Computed values

[LAK] ZrPtSe3Te [P3m1], neutral Se-on-Pt antisite, 24-atom cell (remark: doubtful: the average over energy may be far from the value at the Fermi level itself, and can even change the other way): DOS near EF (about ±0.4 eV) = 0.210 states/eV per atom
[PBE] rock-salt AgBr: average high-frequency dielectric constant = 5.925, mean long-wavelength refractive index = 2.434, signed birefringence (nε − nω) = 0.000; vs experiment: electronic permittivity = 4.6 (table mostly at 300 K), refractive index = 2.253 (at 589.3 nm)
[r²SCAN+D3(BJ)] Na₂Au [I4/mcm]: calculated E_gap = 0.00 eV
[PBEsol] In₂Ga₂PAs₃ [R3m], substitutional Ge impurity at the As site (next to 1 Ga and 3 In), 16.7% Ge (remark: doubtful): total spin moment per cell = 0.173 μ_B, maximum atom-resolved spin moment = 0.056 μ_B
[PBEsol] PtNi₃Al₄ [C2/m], substitutional Zn impurity at the Pt site, 1 in 4: substitution energy E_sub = 1.71 eV
[PBE] SrN₂ [I4/mmm], neutral N vacancy, 24-atom cell: DOS near EF (about ±0.4 eV) = 0.544 states/eV per atom
[PET-OMat-S (machine-learned potential)] TiNb₂Co₉ [Cmmm]: mean atomic volume = 11.9 Å^3/atom
[PBEsol] β-Si₃N₄, substitutional O impurity at the N site (site 1 of 2), 1 in 16: calculated widest band gap in the vicinity of the Fermi level = 3.882 eV, calculated HOMO-LUMO energy gap ΔEHL = 0.000 eV; vs experiment: undoped Si3N4 (amorphous): band gap = 5.0 eV (298 K)
[LDA] HfTiS₂Se₂ [Cm], two-dimensional crystal, 1 layer (remark: doubtful): DOS near EF (about ±0.2 eV) = 0.102 states/eV per atom
[PBE+D3(BJ)] CuAu-I ordered InGaAs₂, substitutional Mg impurity at the In site, 1 in 8 (remark: doubtful: it includes the strain energy of another functional's geometry): substitution energy E_sub = -0.04 eV
[PET-OMat-S (machine-learned potential)] NaCrN₂ [I4̄2d], neutral Na vacancy, 32-atom cell, from the pure elements: ΔEf = 1.39 eV
[PBE] (112̄0) MgZn₃O₄ surface [R3̄m], 7.6 Å film: average nearest-neighbor distance = 2.052 Å, vertical distance between the film's topmost and bottommost nuclei = 5.989 Å, shortest interatomic distance = 2.006 Å
[SevenNet-0 (machine-learned potential)] MoNbS₄ [P6̄m2], neutral interstitial Mo, 24-atom cell, from the pure elements (remark: doubtful: it includes the strain energy of another functional's geometry): ΔEf = -0.46 eV
[revPBE+D3(BJ)] Cd₆SSe₄Te [P3m1], neutral Cd vacancy (site 6 of 6), 36-atom cell (remark: doubtful: the moment doesn't fit the electron count, so bands are partly filled on this k-mesh): calculated widest band gap in the vicinity of the Fermi level = 0.565 eV, calculated HOMO-LUMO energy gap ΔEHL = 0.000 eV
[revPBE] Sb2SeTe2, sheet, under +0.75% of biaxial strain in its plane (remark: doubtful): VBM depth below vacuum = 5.39 eV
[PBEsol] Ni2PAs [C2/m], (010) surface, 5.2 Å film: workfunction = 4.96 eV